Ta2PtPd4 (space group C2/m), (100) slab, 4.4 Å thin film | HSE06 | theoretical band gap: 0.00 eV
Ag2ZnAlTe4 (space group C2) | HSE06 | theoretical band gap: 0.00 eV
SrRuAlO6 (space group P312), (11-20) slab, 5.0 Å thin film | GGA-PBEsol | theoretical band gap: 0.30 eV
germanium dioxide (space group Pnma), (100) slab, 4.8 Å thin film | GW (G0W0@r²SCAN) | theoretical band gap: 6.14 eV [expt.: bulk GeO2 (rutile, P42/mnm): band gap 4.6 eV]
Y4Ru2Ag, (0001) film, about 8 Å thick (on the ordered crystal's own axes) | LDA | theoretical band gap: 0.00 eV
MgCd2Zn2S5 (space group Cm) | HSE06 | theoretical band gap: 2.84 eV
InGaTe3 (space group Cmc21) | HSE06+D3(BJ) | theoretical band gap: 1.07 eV
Mg5Zn (space group P4/mmm), (110) surface, 4.5 Å film | r²SCAN | theoretical band gap: 0.00 eV
Ga2Al3As2Sb3 (space group R3m), (11-20) slab, 8.4 Å thin film | HSE12s | theoretical band gap: 1.36 eV
SrInClBr2 (space group P21/m), (010) slab, 7.1 Å thin film | r²SCAN | theoretical band gap: 3.81 eV
W3Al8, thin (100)-oriented layer, thickness ≈ 13 Å, indexed as {320} in the underlying tetragonal cell, Co substituted for the outermost Al | HSE06 | theoretical band gap: 0.00 eV
TiAgIn, thin (11-20)-oriented layer, thickness ≈ 9 Å, Au substituted for the outermost Ag | r²SCAN | theoretical band gap: 0.00 eV
Mg4NbRh5 (space group P4/mmm), (110) slab, 8.8 Å thin film | r²SCAN+D3(BJ) | theoretical band gap: 0.00 eV
Hf3S5Se (space group Cm) | HSE06+D3 | theoretical band gap: 1.68 eV [expt.: Hf3S5Se (alloy, P-3m1): band gap 1.73 eV (300 K, optical absorption edge)]
NiAs-type cobalt monoantimonide, (11-20) slab, 5.7 Å thin film | r²SCAN+rVV10 (remark: doubtful) | theoretical band gap: 0.00 eV
silver orthosilicate (space group P42/n) | GGA-PBEsol (remark: doubtful: it relaxed to a cell whose proportions differ from the given one's by over 8%) | theoretical band gap: 0.70 eV
Sn2NiF6 (space group P-3), sheet, 2 layers | HSE06 | theoretical band gap: 4.75 eV
InGaSe3 (space group P21/m), 2D slab, layer count 2 | HSE06+D3(BJ) | theoretical band gap: 1.94 eV
EuHBr (space group P4/nmm) | HSE06 | theoretical band gap: 2.03 eV
IrNi (space group R-3m), (10-10) surface, 6.1 Å film | HSE06 | theoretical band gap: 0.00 eV
V2Mo (space group I4/mmm), (110) slab, 8.5 Å thin film | HSE06 | theoretical band gap: 0.00 eV
Cu4SiGeS6 (space group P1) | MN12-SX | theoretical band gap: 1.65 eV
ZrTiSe2S2 (space group P2/m) | LDA | theoretical band gap: 0.00 eV
NbVMo2 (space group Fm-3m) | r²SCAN+SOC | theoretical band gap: 0.00 eV
α-uranium trioxide (space group P-3m1) | r²SCAN+D3(BJ) | theoretical band gap: 2.05 eV [expt.: UO3 (P-3m1): band gap 2.26 eV (film, UV-vis spectroscopy)]
Sr2CaI6 (space group C2/m), 2D slab, 1L | HSE06+D3 | theoretical band gap: 5.23 eV
lead diselenide (space group I4/mcm), (100) slab, 12.8 Å thin film | HISS+SOC | theoretical band gap: 0.44 eV
Ta3Al, thin (010)-oriented layer, ~10 Å thick, indexed on the ordered crystal's axes, outermost Al replaced by In | HSE12 | theoretical band gap: 0.00 eV
Pt4AuCu (space group P4/mmm), (101) slab, 10.7 Å thin film | LDA | theoretical band gap: 0.00 eV
rock-salt silver chloride (space group Fm-3m), (001) slab, 16.3 Å thin film | PBE0@PBE | theoretical band gap: 3.24 eV [expt.: bulk AgCl (Fm-3m): band gap 3.2 eV (298 K)]
MnAuO3 (space group P21/m) | GAM (remark: not the ground state; doubtful: the gap is so narrow that the bands may be crossed or inverted) | theoretical band gap: 0.05 eV
SnGe4C (space group I-4m2), (100) slab, slab thickness 3.8 Å, H-passivated | LDA (remark: doubtful: the gap is so narrow that the bands may be crossed or inverted) | theoretical band gap: 0.14 eV